First-principles data

compound & symmetry & case & functional & volume [Å³/atom] & lab value \\
\hline
Rh2InSi & P4/mmm & - & r2SCAN+rVV10 & 14.5 & - \\
monoclinic Ag$_8$Zn$_3$Sc$_4$TiF$_{28}$ & Pm, no. 6 & - & r²SCAN & 14.2 & - \\
Cu2HgSnSe3S & Cm & - & HSE & 24.1 & - \\
orthorhombic Li$_3$BiSiO$_5$ & Pna2$_1$, no. 33 & - & r²SCAN & 11.6 & - \\
trigonal calcium zinc antimonide (CaZn$_2$Sb$_2$) & P$\bar{3}$m1, no. 164 & - & r²SCAN & 25.5 & volume = 25.50 Å³/atom (diffraction) \\
Mg3CdS4 & P-4m2 & - & r2SCAN+rVV10 & 23.1 & - \\
trigonal magnesium nitride (Mg$_{36}$N) & P$\bar{3}$m1, no. 164 & NM calculation & r²SCAN & 21.9 & - \\
Rb3AgSi4 & Pmmn & - & r²SCAN & 32.2 & - \\
Co2GeO4 & Fd-3m & - & HSE & 10.3 & - \\
tetragonal intermetallic Sc$_3$CoIn$_2$ & P4/mmm, no. 123 & - & r²SCAN & 20.2 & - \\
monoclinic Ca$_2$Si$_5$N$_8$ & Cc, no. 9 & - & r²SCAN & 12.0 & - \\
orthorhombic CaB$_4$S$_7$ & Pmn2$_1$, no. 31 & - & r²SCAN & 15.8 & - \\